Calculated properties

Compound & Symmetry & System & Theory & Remark & Volume [Å³/atom] & experimental value \\
\hline
β-Li3Sb & - & uniaxial strain ε = -0.5% along [111] & PET-MAD-S 1.6 (machine-learned potential) & - & 17.4 & unstrained Li3Sb (Fm-3m): volume = 17.75 Å³/atom (diffraction) \\
LiPN2 & I-42d & - & PBEsol & - & 9.3 & volume = 9.31 Å³/atom (diffraction) \\
CaSn2Sb2 & P-3m1 & - & PBE & - & 33.4 & - \\
AlBN2 & P3m1 & uniaxial strain ε = -2.25% along [1-100] & PBE & - & 8.2 & - \\
ZrVN & P4/nmm & - & r²SCAN & - & 12.7 & - \\
ordered Cd0.5Hg0.5Se & R3m & - & PBEsol & - & 28.6 & - \\
RbO3Br & R3m & - & MACE-MPA-0 (machine-learned potential) & doubtful: it relaxed to a cell whose proportions differ from the given one's by over 8% & 20.5 & - \\
Li3Al2 & R-3m & - & PBEsol & - & 15.9 & - \\
cubic HgF2 & - & - & PBE & - & 15.0 & volume = 14.17 Å³/atom (diffraction) \\
hcp Ag & P63/mmc & - & PBEsol & - & 16.6 & volume = 17.81 Å³/atom (diffraction) \\
ordered Zr0.5Ti0.5N & R3m & - & PBE & - & 13.7 & - \\
Ta & Im-3m & - & PBEsol & - & 17.6 & volume = 18.06 Å³/atom (diffraction) \\